DFT results

With r²SCAN+U, we obtain for RuFeMnCoO<sub>6</sub> in R3 a volume of 10.5 Å³ per atom.
With r²SCAN, we obtain for NpReB4 in Cmmm (no spin) a volume of 10.0 Å³ per atom.
With r²SCAN, we obtain for BaLi<sub>2</sub>Si<sub>6</sub>O<sub>14</sub> in P2 a volume of 13.7 Å³ per atom.
With r²SCAN, we obtain for Sn<sub>3</sub>CuHf<sub>5</sub> in P6<sub>3</sub>/mcm a volume of 20.4 Å³ per atom.
With r²SCAN, we obtain for Ni<sub>3</sub>TeO<sub>6</sub> in R-3 a volume of 10.3 Å³ per atom. In experiments on Ni3TeO6 (R3), the volume is 10.37 Å³/atom (292 K, diffraction).
With r²SCAN+rVV10, we obtain for Fe<sub>3</sub>Se<sub>4</sub>Br in Pmn2<sub>1</sub> a volume of 22.8 Å³ per atom.
With HSE, we obtain for BeYNaS<sub>3</sub> in Cmcm a volume of 21.2 Å³ per atom.
Calculations on Li7Pt2 in P-3m1 with r²SCAN yield a volume of 14.1 Å³ per atom.